Simulation summary

Within HSE06, monoclinic PtAu2Br6 (C2/m, No. 12) is found to have a calculated direct band gap of 1.74 eV.
CaMn4O8 (C2/m) was studied in r²SCAN+U, where its heat of formation equals -2.17 eV/atom.
monoclinic PrNiTeO6 (C2, No. 5) (u: 7.0, j: 0.7, double counting: following, kelvin: 1200) was studied in PBEsol+DMFT at 1200 K with U = 7 eV and J = 0.7 eV (remark: 4f levels left out), where its smaller of the magnetic-ion shares of the valence and conduction band edge states in DMFT, taken as 0 when no gap exists or a wide band sets it equals 1 %.
Within r2SCAN, TlSr2TaO6 (I4/m) is found to have a volumetric mass density of 7.79 g/cm^3, an energy relative to competing phases of 20 meV per atom and an atomisation energy per atom of 5.72 eV/atom.
Within PBEsol, monoclinic LiLuO2 (P2_1/c, No. 14) (compare: structure) is found to have a volume V from the PBE functional revised for solids (PBEsol) of 10.26 Å^3/atom and an energy of formation ΔEf (GGA-PBEsol) of -2.950 eV/atom.
Within r²SCAN+rVV10, rhombohedral NaTbSe2 (R-3m, No. 166) is found to have an incompressibility of 44 GPa.
PrOI (P4/nmm) was studied in HSE06 (remark: 4f levels left out), where its calculated direct band gap equals 4.70 eV.
Within r²SCAN+rVV10, monoclinic KNi2F5 (C2/m, No. 12) is found to have a maximum local magnetic moment of 1.69 μB, a magnetic polarization J of 0.00 T and a FM stabilisation energy against the most favourable competing order of -27 meV per magnetic atom.
Within HSE06, tetragonal Tl2CoFeTe4 (I-42m, No. 121) is found to have a calculated direct band gap of 0.21 eV.
monoclinic Cs3Cu8Se6 (C2/m, No. 12) was studied in r²SCAN+rVV10, where its volumetric mass density equals 6.16 g/cm^3, its energy relative to competing phases equals 19 meV per atom, its atomisation energy per atom equals 3.61 eV/atom and its total density of states (TDOS) at EF equals 0.31 per eV per atom.
monoclinic LiMnO2 (Cm, No. 8) was studied in r2SCAN, where its average volume per atom equals 9.3 Å^3/atom. When LiMnO2 (Pmmn) is measured, the volume is 9.26 Å³/atom (diffraction).
cubic Cs2NaEuBr6 (Fm-3m, No. 225) was studied in PBE, where its magnetic moment equals 0.60 Bohr magnetons per atom.
Within r2SCAN, Y2ZrO5 (C2/c) is found to have an average volume per atom of 14.3 Å^3/atom.
Within PBEsol, tetragonal Li2Th3Sb2O4 (I4/mmm, No. 139) is found to have a magnetic moment of 0.00 Bohr magnetons per atom.
YCo2Ni3P3 (Cmcm) was studied in r2SCAN, where its heat of formation equals -0.79 eV/atom.
triclinic PdVF6 (P-1, No. 2) was studied in r²SCAN+U, where its calculated direct band gap equals 1.36 eV.
Within r2SCAN, tetragonal Zr2Nb3Si4 (P4_12_12, No. 92) is found to have a heat of formation of -0.92 eV/atom.
Within r2SCAN, cubic Mn2FeGe (F-43m, No. 216) is found to have a magnetic moment of 0.00 Bohr magnetons per atom.
Within HSE06, tetragonal Tl5Te2Br (I4/mcm, No. 140) is found to have a calculated electronic band gap of 0.32 eV.
monoclinic Au3I2Br (C2/m, No. 12) was studied in optB86b-vdW, where its average volume per atom equals 31.9 Å^3/atom.
Within HSE06, cubic BaTiF6 (Fm-3m, No. 225) is found to have a calculated electronic band gap of 7.27 eV.
Within HSE06, NbBr3F6 (C2) is found to have a calculated direct band gap of 3.00 eV.
TaIr (Pm-3m) was studied in PBE, where its heat of formation equals -0.28 eV/atom.
Within r²SCAN0, rhombohedral LiMgF3 (R3c, No. 161) is found to have a calculated direct band gap of 11.62 eV, a volumetric mass density of 3.03 g/cm^3 and an energy relative to competing phases of 14 meV per atom.
Within r²SCAN+U, rhombohedral Mn2CrReO6 (R3, No. 146) is found to have a heat of formation of -1.97 eV/atom.
Within r2SCAN, hexagonal RhTl (P6_3/mmc, No. 194) is found to have an average volume per atom of 20.9 Å^3/atom.
CaLuNi8B2 (P6/mmm) was studied in r2SCAN, where its volumetric mass density equals 8.18 g/cm^3, its energy relative to competing phases equals 1 meV per atom, its atomisation energy per atom equals 5.05 eV/atom and its total density of states (TDOS) at EF equals 0.36 per eV per atom.
spinel MgAl2Se4 was studied in HSEsol, where its calculated electronic band gap equals 2.52 eV.
Within r2SCAN, LiBa4AsSe3 (P3m1) is found to have a volumetric mass density of 4.77 g/cm^3, an energy relative to competing phases of 18 meV per atom and an atomisation energy per atom of 4.21 eV/atom.
Within r2SCAN, monoclinic RbIn2SbO6 (C2/m, No. 12) is found to have a volumetric mass density of 4.85 g/cm^3, an energy relative to competing phases of 30 meV per atom and an atomisation energy per atom of 4.28 eV/atom.
Within r2SCAN, La4Cu3ReO12 (R3m) (remark: the magnetic order is undecided) is found to have a magnetic moment of 0.10 Bohr magnetons per atom.
Within r²SCAN+rVV10, triclinic (H3O)BPO4(OH)·3H2O (P1, No. 1) is found to have an average volume per atom of 7.5 Å^3/atom.